Gd2Ni2In (Cmmm) was studied in r²SCAN, where its formation energy per atom equals -0.48 eV atom⁻¹.

Within r²SCAN, the calcium magnesium fluoride CaMg2F6 (P63/mcm, No. 193) is found to have a formation energy per atom of -3.93 eV atom⁻¹.

Within r2SCAN+rVV10, V2MoO8 (P21/m) is found to have a volume of 12.9 Å³ per atom. Experiment gives V2MoO8 (Cmm2) a volume of 13.18 Å³/atom (diffraction).

Within r²SCAN, the sodium cobalt sulfide NaCoS2 (P-3m1, No. 164) is found to have a net magnetic moment μ of 0.00 μ_B/atom.

the Rb-Au-Sn compound Rb3AuSn4 (Pmmn, No. 59) was studied in HSE06, where its calculated band gap E_g equals 0.95 eV.

Within r2SCAN+U, the nickel cobalt oxide NiCo2O6 (C2/m, No. 12) is found to have a volume of 10.4 Å³ per atom.

Tl4Ge2Te5 (P-1, No. 2) was studied in r2SCAN+rVV10, where its density equals 6.96 g/cc, its energy above the convex hull of competing phases equals 14 meV atom⁻¹ and its cohesive energy (E_coh) equals 2.97 eV atom⁻¹.

the barium magnesium titanium nitride Ba2Mg2TiN4 (P42/mcm, No. 132) was studied in r2SCAN+rVV10, where its net magnetic moment μ equals 0.00 μ_B/atom.

NH4I (P-43m, No. 215) was studied in r²SCAN, where its density equals 2.98 g/cc, its energy above the convex hull of competing phases equals -86 meV atom⁻¹ and its cohesive energy (E_coh) equals 3.04 eV atom⁻¹. Experiment gives NH4I (rock-salt (B1), Fm-3m) a density of 2.515 g/cm³.

Within r2SCAN+U, VO(AsO4) (P1) is found to have a volume of 12.9 Å³ per atom. In the lab, VO(AsO4) (P21/c) shows a volume of 11.92 Å³/atom (298 K, diffraction).

LiOH (P4/nmm) was studied in HSE06, where its calculated band gap E_g equals 6.15 eV.

Within r²SCAN, the U-Ni compound UNi2 (P63/mmc, No. 194) is found to have a volume of 14.2 Å³ per atom. When it is measured, the volume is 14.69 Å³/atom (diffraction).